Simulation summary

We ran WC on LiNOSn (Pmmn) and found that its calculated Eg^dir is 1.132 eV.

When LaLi2S4Y (I-4m2) is calculated with HSE, the calculated Eg^dir is 3.140 eV and the median ħω of optical transitions is 6.894 eV.

In the lab, BiSiTe3 (R-3) shows a band gap of 0.25 eV (infrared absorption edge). We ran MGGAC on BiSiTe3 (R-3) and found that its calculated Eg^dir is 1.723 eV.

We ran evGW0@r2SCAN on C14H14F2N2OZn (P-1) and found that its calculated Eg^dir is 4.339 eV.